Computed values

- CaBi2O(BO3)2 (space group Pnma): r²SCAN+rVV10 elastic stiffness C11 168 GPa, elastic stiffness C12 22.4 GPa, elastic stiffness C13 40.2 GPa, elastic stiffness C22 108 GPa, elastic stiffness C23 41.2 GPa, elastic stiffness C33 82.1 GPa
- CrV3O9 (space group C2/c): r²SCAN+U average spin moment per Cr atom including induced moments 3 μB
- Ta4Nb3Mo (space group P4/mmm): r²SCAN Ta 5d electron count per atom (filled states) 3.9, barycentre of the filled part of the Ta 5d band referenced to the Fermi energy -1.73 eV, Nb 4d electron count per atom (filled states) 4.3, barycentre of the filled part of the Nb 4d band referenced to the Fermi energy -1.70 eV, Mo 4d electron count per atom (filled states) 5.4, barycentre of the filled part of the Mo 4d band referenced to the Fermi energy -1.92 eV
- Mg2AgIn (space group P4/mmm): r²SCAN mean atoms-in-molecules (AIM) charge on Mg 1.53 e, mean atoms-in-molecules (AIM) charge on Ag -1.80 e, mean atoms-in-molecules (AIM) charge on In -1.26 e
- AcPuN2I (space group P21/m): r²SCAN+rVV10 magnetic moment per atom 0.00 μB/atom
- Na3LiI4 (space group Cmmm): r²SCAN+rVV10 average Bader volume of Na 10.0 Å^3, average Bader volume of Li 4.5 Å^3, average Bader volume of I 53.8 Å^3
- Y5Al2Bi (space group I4/mcm): r²SCAN Drude plasma energy ħΩ_p 1.90 eV, rms band velocity at the Fermi level 2.30 ×10⁵ m/s, ρ·λ 33.8 ×10⁻¹⁶ Ω m², lowest plasma frequency ωp 1.87 eV, largest intraband plasma frequency 1.97 eV, best-axis ρλ 31.4 ×10⁻¹⁶ Ω m²
- MgPd4Zn2Sn (space group P4/mmm): r²SCAN volume 15.3 Å³/atom
- BaSn (space group I41/amd): r²SCAN DOS at EF with SOC 0.23 per eV per atom
- Li2Pb2CuB4O10 (space group C2/c): r²SCAN+U copper site moment 0.71 μB
- YMg2Cr3S8 (space group R-3m): r²SCAN K/G 2.49, longitudinal sound velocity 6.08 km s⁻¹, transverse sound velocity 3.11 km s⁻¹, Debye velocity 3.49 km s⁻¹, Debye temperature 381 K, minimum lattice contribution to the thermal conductivity 0.92 W/mK
- Y2Mg3Zn2 (space group C2/m): r²SCAN unscreened free-carrier plasma energy ħω_p 4.00 eV, minimum unscreened ħω_p over polarizations 3.40 eV, lowest bulk plasmon energy 12.17 eV, LSPR quality factor −ε′/ε″ (λ = 633 nm) 0.66, percentage of solar radiation absorbed by an opaque slab 32 %, VLT (10 nm film) 35 %
- Cs2PbF6 (space group P-3m1): r²SCAN Cs 5p electron count per atom (filled states) 5.9, barycentre of the filled part of the Cs 5p band referenced to the valence band edge Ev -3.76 eV, Pb 6s electron count per atom (filled states) 0.8, barycentre of the filled part of the Pb 6s band referenced to the valence band edge Ev -5.42 eV, Pb 6p electron count per atom (filled states) 0.7, barycentre of the filled part of the Pb 6p band referenced to the valence band edge Ev -2.16 eV
- La2Cu3Si3 (space group Amm2): r²SCAN elastic stiffness C44 67.8 GPa, elastic stiffness C55 68.6 GPa, elastic stiffness C66 59.0 GPa
- Mg6PdIn (space group P4/mmm): r²SCAN G-modulus 23.3 GPa, Young's modulus of elasticity 61.0 GPa, Poisson's ratio (μ) 0.31, volumetric mass density 3.80 g/cc, modulus of hydrostatic compression 53.7 GPa, Ranganathan–Ostoja-Starzewski anisotropy index 2.8
- Sr2Au2Bi (space group Immm): r²SCAN+rVV10 σ_abs/V for a small spherical nanoparticle in water at λ = 400–700 nm 18 μm²/μm³, σ_abs/V for a small spherical nanoparticle in water at λ = 700–1350 nm 6.1 μm²/μm³
- Ba6Pt2Au (space group P-31m): r²SCAN+rVV10 resistivity–mean free path product along the worst axis 36.3 ×10⁻¹⁶ Ω m²
- Ba3ScSb2O9 (space group P-3m1), 121Sb Mössbauer spectroscopy: r²SCAN isomer shift (IS) at the Sb site relative to InSb 2.65 mm/s, nuclear quadrupole coupling constant of antimony 1.78 mm/s, electric field gradient Vzz at Sb -4.06 ×10²¹ V/m², EFG asymmetry parameter η at the Sb site 0.00
- Ba3NiO5 (space group I4/mcm): r²SCAN+U density of states at the Fermi energy 0.32 per eV per atom
- MgPdAs (space group F-43m): r²SCAN intensity reflection coefficient at 450 nm 22 %, intensity reflection coefficient at 550 nm 12 %, intensity reflection coefficient at 633 nm 62 %, intensity reflection coefficient at 650 nm 67 %
- CaInSn4 (space group Cmmm): r²SCAN Sn–Sn nearest-neighbor distance 3.01 angstrom, first-neighbor distance r(In–Sn) 3.29 angstrom, first-neighbor distance r(Ca–Sn) 3.37 angstrom
- PdRhIrO6 (space group P-31c): r²SCAN electric field gradient Vzz at Rh 0.33 ×10²¹ V/m², EFG asymmetry parameter η at the Rh site 0.00, electric field gradient Vzz at O -9.99 ×10²¹ V/m², EFG asymmetry parameter η at the O site 0.64, magnitude of e²qQ/h at the O site 6.19 MHz, highest ν_NQR(O) 1.74 MHz
- C10H16N2O8 (space group P-1): r²SCAN+rVV10 elastic stiffness C44 6.5 GPa, elastic stiffness C55 11.7 GPa, elastic stiffness C66 3.1 GPa, elastic stiffness C14 1.0 GPa, elastic stiffness C15 -0.3 GPa, elastic stiffness C16 -0.7 GPa
- ZrPdAs (space group P-62m): r²SCAN As 4p electron count per atom (filled states) 3.7, barycentre of the filled part of the As 4p band referenced to the Fermi energy -4.77 eV
- Ag2BrClF (space group C2/m): r²SCAN+rVV10 F 2p electron count per atom (filled states) 5.7, barycentre of the filled part of the F 2p band referenced to the Fermi energy -3.85 eV
- AgMnSbCl6 (space group P-31c), 121Sb Mössbauer spectrum: r²SCAN+rVV10 isomer shift (IS) at the Sb site relative to InSb -10.74 mm/s, nuclear quadrupole coupling constant of antimony -0.72 mm/s, electric field gradient Vzz at Sb 1.64 ×10²¹ V/m², EFG asymmetry parameter η at the Sb site 0.00
- RuIr4 (space group I4/m): r²SCAN volume 14.1 Å³/atom
- BaAg2Nb2O7 (space group Imm2): r²SCAN r²SCAN energy gap without spin-orbit interaction 1.80 eV
- SmN (samarium(III) nitride) (space group Fm-3m): HSE06 (remark: 4f levels left out) calculated min. direct gap 0.88 eV [measured: SmN (rock salt, Fm-3m): smallest direct gap = 1.0 eV (film, 300 K, optical reflection and transmission)]
- Ca2AgPuO6 (space group C2/m): r²SCAN convex hull distance ΔE_hull 58 meV per atom, energy of cohesion 5.19 eV per atom, volumetric mass density 6.04 g/cc, ΔEf with SOC -2.519 eV per atom
- SrGaGe2 (space group P-3m1): r²SCAN imaginary part of the interband dielectric function at 3 eV 25, imaginary part of the interband dielectric function at 5 eV 8.8
- BaCaSi2 (space group Amm2): r²SCAN intensity reflection coefficient at 450 nm 41 %, intensity reflection coefficient at 550 nm 40 %, intensity reflection coefficient at 633 nm 38 %, intensity reflection coefficient at 650 nm 37 %